Calculated properties

As measured, CH6N4O4 (P21/c) has a volume of 9.09 Å³/atom (296 K, diffraction). monoclinic CH6N4O4 [P21/c] was studied in r2SCAN+D3(BJ), where its V/N equals 8.6 Å3/atom.
Within rev-vdW-DF2, monoclinic HfSnPt2S8 (hafnium tin platinum sulfide) [P2/m] is found to have a V/N of 20.6 Å3/atom.